First-principles data

Q: What does r2SCAN+D3(BJ) give for ZrMoS₄ [Cm]?
A: The formation energy per atom is -1.24 eV/atom.

Task: estimate the DFT-PBEsol result for LuZr₄ [I4/m].
Answer: formation energy per atom 0.06 eV/atom

Q: What does DFT-PBEsol give for Li₂PbGeS₃Se [Cm]?
A: The formation energy per atom is -0.82 eV/atom.

Task: estimate the DFT-PBEsol result for Sc₂Zn₂Sn [Cmmm].
Answer: formation energy per atom -0.51 eV/atom

Q: What does DFT-r2SCAN give for InSiO3 [P-31m]?
A: The formation energy per atom is -2.14 eV/atom.

Q: What does DFT-HSE06 give for In3SbP3As [Amm2]?
A: The formation energy per atom is -0.10 eV/atom.

Q: What does DFT (LDA) give for Mg3BiI3 [Pm]?
A: The formation energy per atom is -0.88 eV/atom.

Q: What does SCAN give for YScNb₂Ge₂ [P4mm]?
A: The formation energy per atom is -0.72 eV/atom.

Q: What does DFT (LDA) give for In₂IClBr₄ [P1] (remark: doubtful: it includes the strain energy of another functional's geometry)?
A: The formation energy per atom is -1.10 eV/atom.

Q: What does SCAN give for Li₂IrSb [F4̄3m]?
A: The formation energy per atom is -0.53 eV/atom.

Task: estimate the DFT (LDA) result for MgAgGaSe₃ [Cm] (remark: doubtful: it includes the strain energy of another functional's geometry).
Answer: formation energy per atom -0.64 eV/atom

Task: estimate the DFT-r2SCAN result for Mg₂Cd₂HgSe₅ [Imm2].
Answer: formation energy per atom -0.94 eV/atom

Task: estimate the DFT-PBEsol result for CaNiLiGa [R3m].
Answer: formation energy per atom -0.30 eV/atom

Task: estimate the DFT-PBEsol result for ZrHfN₂ [Pmma].
Answer: formation energy per atom -1.87 eV/atom

Q: What does DFT-PBEsol give for SiSe₂ [P4₁2₁2]?
A: The formation energy per atom is -0.14 eV/atom.
When SiSe2 (Ibam) is measured, the formation enthalpy is -180 kJ/mol (298 K, thermochemical tables).

Task: estimate the DFT (LDA) result for InGa₃PSb₃ [P3m1] (remark: doubtful: it includes the strain energy of another functional's geometry).
Answer: formation energy per atom -0.09 eV/atom

Task: estimate the DFT-PBEsol result for Lu₃LiAl₂ [P4/mmm].
Answer: formation energy per atom -0.23 eV/atom

Q: What does r2SCAN+rVV10 give for BaCu2 [Fd-3m]?
A: The formation energy per atom is 0.19 eV/atom.

Q: What does PET-OMat-S (machine-learned potential) give for Zr3PdAu5Al3 [Imm2]?
A: The formation energy per atom is -0.61 eV/atom.

Q: What does MACE-MPA-0 (machine-learned potential) give for Sc₂C [I4₁/amd]?
A: The formation energy per atom is -0.47 eV/atom.

Q: What does DFT-HSE06 give for PbMg₂ZnSe₄ [Pm]?
A: The formation energy per atom is -0.97 eV/atom.

Q: What does vdW-DF-cx give for W4NiGaC2 [P-6m2] (remark: doubtful: it includes the strain energy of another functional's geometry)?
A: The formation energy per atom is 0.10 eV/atom.

Task: estimate the DFT-r2SCAN result for Ca2CdS3 [Immm].
Answer: formation energy per atom -1.63 eV/atom

Q: What does SevenNet-0 (machine-learned potential) give for BaSrTa₂N₂O₄ [I4mm]?
A: The formation energy per atom is -2.37 eV/atom.

Q: What does SOGGA give for BaCuAgSnS3Se [P1]?
A: The formation energy per atom is -0.75 eV/atom.

Task: estimate the DFT-PBEsol result for MoRu₂IrAl₂ [I4mm].
Answer: formation energy per atom -0.55 eV/atom

Task: estimate the DFT (LDA) result for InGa₃P₃As [R3m] (remark: doubtful: it includes the strain energy of another functional's geometry).
Answer: formation energy per atom -0.31 eV/atom

Q: What does DFT (LDA) give for GeSi3 [Cmme] (remark: doubtful: it includes the strain energy of another functional's geometry)?
A: The formation energy per atom is 0.12 eV/atom.

Task: estimate the DFT-PBEsol result for KLi5F6 [C2/m].
Answer: formation energy per atom -2.81 eV/atom

Task: estimate the DFT (LDA) result for SrHfO₃ [Cmcm] (remark: doubtful: it includes the strain energy of another functional's geometry).
Answer: formation energy per atom -3.62 eV/atom
Experimentally, SrHfO3 (monoclinic) has a formation enthalpy of -1827 kJ/mol, or -3.787 eV/atom.

Task: estimate the DFT-PBEsol result for Rb₂MgSnSe₄ [I4̄].
Answer: formation energy per atom -0.95 eV/atom

Q: What does DFT-r2SCAN give for Ni2AuGa [Cmmm]?
A: The formation energy per atom is -0.13 eV/atom.